compound, space group, system, theory, remark, result, experiment
Sn₂GeSiO₈, No. 5, -, r²SCAN, -, calculated maximum gap around the Fermi energy 2.397 eV; calculated HOMO-LUMO gap 2.397 eV, -
ordered Ge₀.₅Si₂.₅N₄, No. 6, -, HSE, -, calculated maximum gap around the Fermi energy 5.631 eV; calculated HOMO-LUMO gap 5.631 eV, -
TlGaSSe, No. 187, "Pb_Ga, 5.56% Pb", r2SCAN+rVV10, -, calculated maximum gap around the Fermi energy 0.449 eV; calculated HOMO-LUMO gap 0.000 eV, -
ScZnAlO₄, No. 160, "Cu_Zn, under -3% of biaxial strain in the (0001) plane (on the ordered crystal's own axes), 1 in 4", HSE03, -, calculated maximum gap around the Fermi energy 2.957 eV; calculated HOMO-LUMO gap 0.000 eV; net magnetic moment of the simulation cell (spin only) 1 μB; highest spin moment of any atom 0.632 μB, -
wurtzite indium phosphide, -, "Pb_In, 1 in 18", HSE, "doubtful: the step to a band edge, which was taken from another method's bands, may not hold here", calculated maximum gap around the Fermi energy 0.534 eV; calculated HOMO-LUMO gap 0.000 eV, "InP (P63mc): band gap = 1.42 eV (nanostructure, 300 K, photoluminescence)"
α-Al2O3, R-3c, -, PBE0@PBE, -, calculated maximum gap around the Fermi energy 8.843 eV; calculated HOMO-LUMO gap 8.843 eV, band gap = 9.0 eV
Lu₂CdS₄, No. 141, -, HSE06@PBE, -, calculated maximum gap around the Fermi energy 2.133 eV; calculated HOMO-LUMO gap 2.133 eV, "Lu2CdS4 (Fd-3m): band gap = 2.5 eV (powder, 300 K, optical)"
InGaAl₂O₆, No. 146, -, HSE06@PBE, -, calculated maximum gap around the Fermi energy 4.486 eV; calculated HOMO-LUMO gap 4.486 eV, -